Crystal; Space group; System; Theory; Remark; Result; measured
O9 Sc4 Sr3; R3, no. 146; (01-12) surface; r2SCAN meta-GGA; -; surface energy 1.04 J/m2; -
RuAl2; I4/mmm; -; r2SCAN meta-GGA; -; "shear modulus 139 GPa; Young's modulus 333 GPa"; -
half-Heusler NbIrGe; F-43m; -; r2SCAN meta-GGA; -; net magnetic moment 0.00 μB/atom; -
Al7 Ga1 O12; R-3, no. 148; interstitial lithium atom; the study of a defect (r2SCAN, against HSE06's band edges, with one trapped carrier's self-interaction removed); -; "defect's formation energy in mid-gap, under the growth that favours it 1.87 eV; interstitial's formation energy in mid-gap, from its element -0.47 eV"; -
As1 Bi1 Hg1; Aem2, no. 39; -; r2SCAN+rVV10; -; volume 26.8 Å³/atom; -
Bi12 O36 S1 Sr12; P1, no. 1; spin-restricted; r2SCAN meta-GGA; -; formation energy -1.98 eV/atom; -
Cd1 Mg3 Se4; C2/m, no. 12; -; r2SCAN+rVV10; -; net magnetic moment 0.00 μB/atom; -
Ho3SbO7; Cmcm; -; r2SCAN meta-GGA; -; density 8.48 g/cm³; -
Br1 Cl3 Pb2; C2/m, no. 12; -; r2SCAN with spin-orbit coupling; -; "share of Rashba's pattern in the conduction edge's spins in r2SCAN 0.00 %; valley splitting of the valence edge in r2SCAN 0.000 meV"; -
rhombohedral BiAlO3; -; -; r2SCAN meta-GGA; -; "shear modulus 72 GPa; Young's modulus 183 GPa"; -
Mo1 W2; Fd-3m, no. 227; -; r2SCAN meta-GGA; -; formation energy 0.47 eV/atom; -
Sr2MnAs2; Ibam; -; r2SCAN meta-GGA; -; volume 27.3 Å³/atom; -
Al2 Ge3 Mg3; Pnma, no. 62; (001) surface; r2SCAN meta-GGA; -; work function 3.76 eV; -
Ga1 In1 O3; R-3, no. 148; carriers: electrons; HSE06 with spin-orbit coupling where it matters, at 300 K; -; density-of-states mass of the electrons in HSE06 0.23 mₑ; -
ZnInON; Pca21; -; HSE06 hybrid DFT; -; theoretical band gap 1.36 eV; -
VSn2; Fddd; -; DFT (PBEsol); -; net magnetic moment 0.00 μB/atom; -
Ca2 Mn3 O8; R-3m, no. 166; -; r2SCAN meta-GGA; -; "elongation of the equilibrium shape 1; flatness of the equilibrium shape 1.09; mean surface energy of the equilibrium shape 1.244 J/m²; formation energy of a 5 nm particle -2.369 eV per atom; sphericity of the equilibrium shape 0.95"; -
ferrous titanate; P-1, no. 2; -; r2SCAN+U+rVV10; -; net magnetic moment 0.00 μB/atom; -
Ga1 Ge1 Mo6; Pm-3, no. 200; (312) surface; r2SCAN meta-GGA; -; surface energy 2.85 J/m2; -
Ca2 F6 Mn1; I4/mmm, no. 139; (102) surface; r2SCAN+U; -; surface energy 0.55 J/m2; -
C3 Cr2 Hf2; C2/m, no. 12; -; DFT (PBEsol); -; theoretical band gap 0.00 eV; -
Ca2AlO4; I4/mmm; -; r2SCAN+rVV10; -; bulk modulus 147 GPa; -
TiMnPt2; P4/mmm; -; r2SCAN meta-GGA; -; "density 13.57 g/cm³; energy above competing phases 5 meV/atom; cohesive energy 5.70 eV/atom; states at Fermi level 0.38 per eV per atom"; -
double perovskite Sr2DyRuO6; -; -; r2SCAN meta-GGA; 4f moments left out; "largest atomic moment 1.60 μB; magnetisation 0.00 T; lead of parallel spins over the best other order -37 meV per magnetic atom"; ordered moment 4.92 μB (for Dy, give or take 0.1, at a low temperature, by neutron diffraction, on a powder)